## TiIn2AlO6 in R3, -1% biaxial strain in the (0001) plane
LAK results
total magnetic moment per atom: 0.09 μB/atom

## hexagonal La₂S₂HF in P6̄m2, hexagonal, on the lattice of La2Se2HF
DFT (r2SCAN) results
compression modulus: 63 GPa

## GeC2N4 in Pn-3m
DFT (PBEsol) results
V/N: 23.5 Å³/atom

## YAuZn2Ge in I4mm
DFT (r2SCAN) results
ΔHf: -0.60 eV atom⁻¹

## Mg3STe2 in Imm2
PET-OMat-S (machine-learned potential) results
V/N: 30.2 Å³/atom

## tetragonal ordered In₀.₈Ga₀.₂N in I4/m, tetragonal, +0.8% uniaxial strain along [100]
DFT (PBEsol) results
remark: doubtful: the gap is so narrow that the bands may be crossed or inverted
calculated min. direct gap: 0.979 eV
observed: In0.8Ga0.2N (alloy, P63mc): band gap = 0.98 eV (film, 10 K, photoluminescence)

## Ru2RhNi2Ga5 in R-3m, +0.5% uniaxial strain along [0001]
DFT (LDA) results
density of states within about 0.2 eV of the Fermi energy: 0.409 states/eV per atom
strain energy per atom: 0.204 meV atom⁻¹
uniaxial stress (+ tensile, − compressive): 1.127 GPa

## monoclinic FrK₂AgAu₂Sb₂ in C2/m, monoclinic
r²SCAN+SOC results
remark: doubtful: it includes the strain energy of another functional's geometry
ΔHf: -0.52 eV atom⁻¹

## triclinic BaNa₂SiS₃Se in P1, triclinic
MACE-MPA-0 (machine-learned potential) results
remark: without LO-TO splitting
highest phonon wavenumber at q = 0 (without LO–TO splitting): 491 cm-1

## rhombohedral In₄GaP₄Bi in R3m, rhombohedral, -3% biaxial strain in the (0001) plane
DFT (r2SCAN) results
density of states within about 0.2 eV of the Fermi energy: 0.177 states/eV per atom
strain energy per atom: 17.35 meV atom⁻¹
average in-plane stress (tensile positive): -3.368 GPa

## monoclinic PdPbS₂Te in C2/m, monoclinic
r²SCAN+rVV10 results
ΔHf: -0.35 eV atom⁻¹

## monoclinic C₂₈F₁₄O₆ in P2₁/c, monoclinic
rVV10 results
mean first-shell distance ⟨R⟩ for the F site: 1.341 Å

## monoclinic Sr₂Mg₂ZnHg₃Si₄ in Cm, monoclinic, Cm order with 50% unlike pairs
DFT (PBEsol) results
ΔHf: -0.24 eV atom⁻¹

## monoclinic C₅FeO₅ in C2/c, monoclinic, at 2 GPa
HSE06+D3 results
remark: doubtful
hole effective mass (harmonic mean over directions): 5.303 m_0

## orthorhombic NiAuIn in Imma, orthorhombic
MS-B86bl results
remark: doubtful: it includes the strain energy of another functional's geometry
ΔHf: -0.16 eV atom⁻¹

## trigonal ZnAsP in P3m1, trigonal
MACE-MPA-0 (machine-learned potential) results
lowest zone-centre optic mode frequency (negative when imaginary): 84.10 cm-1

## 4Hb-TaS2 in P63/mmc
DFT (LDA) results
density of states within about 0.4 eV of the Fermi energy: 0.526 states/eV per atom

## monoclinic Au₂CuSn₄ in C2/m, monoclinic
GAM results
remark: doubtful: it includes the strain energy of another functional's geometry
ΔHf: 0.12 eV atom⁻¹

## AgCu2Al3In in Amm2
HSEsol results
density of states within about 0.4 eV of the Fermi energy: 0.302 states/eV per atom

## rhombohedral CdIrF₆ in R3̄, rhombohedral, on the lattice of HgIrF6
DFT (LDA) results
density of states within about 0.2 eV of the Fermi energy: 0.846 states/eV per atom
spin polarisation in the vicinity of the Fermi level: -80.35 %

## orthorhombic BaAg₂Pd in Cmcm, orthorhombic
TPSS results
density of states within about 0.2 eV of the Fermi energy: 0.381 states/eV per atom

## orthorhombic Ni₂PtAl₅ in Imm2, orthorhombic
hybrid DFT (HSE06) results
calculated band-gap energy: 0.00 eV

## tetragonal LiZrPt₂ in P4/mmm, tetragonal, on the lattice of LiNbPt2
DFT (LDA) results
density of states within about 0.2 eV of the Fermi energy: 0.618 states/eV per atom

## orthorhombic WAs in Cmcm, orthorhombic, +1.5% biaxial strain in the (001) plane
DFT (PBEsol) results
V/N: 15.8 Å³/atom

## cubic MoRu in Pm3̄m, cubic
DFT (PBEsol) results
V/N: 14.6 Å³/atom

## cubic Ti₂MoRh in Pm3̄m, cubic
vdW-DF3-opt1 results
density of states within about 0.4 eV of the Fermi energy: 0.755 states/eV per atom
energy difference ΔE with respect to the Fm3̄m ordered configuration: 1.757 meV atom⁻¹

## MgBeZn2Te4 in P3m1
PET-MAD-S 1.6 (machine-learned potential) results
compression modulus: 44 GPa

## trigonal W₃Cr₃C₂N₄ in P3m1, trigonal, on the lattice of Nb3Cr3C2N4
hybrid DFT (HSE06) results
calculated band-gap energy: 0.00 eV

## CaCu2O3 in Pmmn
HISS results
V/N: 12.2 Å³/atom

## triclinic CaMn₂NbO₆ in P1, triclinic
DFT (r2SCAN) results
compression modulus: 139 GPa

## tetragonal GdAu₂Si₂ in P4/nmm, tetragonal
DFT (r2SCAN) results
V/N: 18.8 Å³/atom
observed: GdAu2Si2 (I4/mmm): volume = 18.30 Å³/atom (diffraction)

## orthorhombic AgCu₄CoSn₂ in Pmm2, orthorhombic, -1% biaxial strain in the (010) plane
DFT (PBEsol) results
average in-plane stress (tensile positive): -1.973 GPa